Ga2AlSb3 in P3m1, #156 / PET-OMAD-S (machine-learned potential) (remark: without LO-TO splitting) / ω_max(Γ): 316 cm^-1
Ta2VWC2 in P3m1, #156 / PBEsol (remark: without LO-TO splitting) / ω_max(Γ): 692 cm^-1
cubic InP in F-43m, #216, [001] axis strained uniaxially by -0.75% / PBEsol (remark: without LO-TO splitting) / ω_max(Γ): 297 cm^-1; vs lab value: unstrained InP (zinc blende, F-43m): highest zone-centre phonon = 302 cm⁻¹ (confocal micro-Raman)
ScCu in Pm-3m, #221, fixed YCu cell / r²SCAN (remark: without LO-TO splitting) / ω_max(Γ): 120 cm^-1
CoCuAl2 in Fm-3m, #225 / PBE (remark: without LO-TO splitting) / ω_max(Γ): 310 cm^-1
antifluorite Mg2Sn, fixed Mg2Pb cell / PBEsol (remark: without LO-TO splitting) / ω_max(Γ): 204 cm^-1; vs lab value: unstrained Mg2Sn (antifluorite, Fm-3m): highest zone-centre phonon = 221 cm⁻¹ (ceramic, 300 K, Raman spectroscopy)
fluorite-type LuH2 in Fm-3m, #225 / PBEsol (remark: without LO-TO splitting) / ω_max(Γ): 1205 cm^-1; vs lab value: highest zone-centre phonon = 1200 cm⁻¹ (powder, Raman spectroscopy)
TiMoHfC in P63mc / MACE-MPA-0 (machine-learned potential) (remark: without LO-TO splitting) / ω_max(Γ): 504 cm^-1
NbTiCN in P3m1, #156 / r²SCAN (remark: without LO-TO splitting) / ω_max(Γ): 609 cm^-1
wurtzite SiC, (10-10) in-plane biaxial strain of -1.5% / PBEsol (remark: without LO-TO splitting) / ω_max(Γ): 857 cm^-1; vs lab value: unstrained SiC (3-layer polytype, F-43m): highest zone-centre phonon = 795 cm⁻¹ (Raman)
SrZn2N2 in P-3m1, #164 / PBEsol (remark: without LO-TO splitting) / ω_max(Γ): 459 cm^-1
GaScN2 in R3m, #160, fixed GaAlN2 cell / PBEsol (remark: without LO-TO splitting) / ω_max(Γ): 774 cm^-1